Simulation summary

With PBE+U, we obtain for K2Sb2Ni2O7 (space group P-3m1) a lattice constant a of 5.820 Å and a lattice constant c of 8.279 Å.

Experimentally, Mo (Im-3m) at ambient pressure has a volume of 15.58 Å³/atom (diffraction). With DFT (PBEsol), we obtain for Mo (space group Im-3m) (at 10 GPa) a volume of 14.8 Å³/atom.